Crystal	Space group	Method	Formation energy from the elements [eV atom⁻¹]	lab value
monoclinic KClO3	P2_1/m, #11	r2SCAN	-0.76	formation enthalpy -397.73 kJ/mol (298.15 K)
Au3Ba4Ge20	Pm-3n, #223	rev-vdW-DF2	-0.35	-
NbI5	P-1, #2	SCAN	-0.48	NbI5 (phase not stated): formation enthalpy -64.7 kcal/mol (298 K)
tugarinovite (MoO2)	-	rev-vdW-DF2	-2.10	formation enthalpy -586 kJ/mol (monoclinic, 298 K)
Ru4LaP12	Im-3, #204	PBEsol	-0.78	-
LuPrSe3	Cmcm, #63	RPBE	-1.78	-
GaYBa2Te5	Cmc2_1, #36	r²SCAN+D4	-1.55	-
monoclinic VAg3O4	-	vdW-DF-cx	-1.13	-
stannite SnCdCu2Se4	I-42m, #121	PBE	-0.37	-
Nd3Ga3Ge2O10S3	P-62c	BLYP	-2.15	-
BaZnOS	Cmcm	r²SCANh	-2.08	-
NiSc	Pm-3m, #221	BEEF-vdW, with its ensemble's spread	-0.53	formation enthalpy -89.4 kJ/mol (powder, direct synthesis calorimetry)
sigma-Ta2Al	P42/mnm	HSE06	-0.33	formation enthalpy -34.2 kJ/mol, or -0.118 eV/atom (298 K, Knudsen effusion mass spectrometry)
MnGeAs2	I-42d	r2SCAN	-0.19	-
CoB	Pnma, #62	optB88-vdW	-0.34	-
In2La2BaSe7	Pbam, #55	PBE	-1.45	-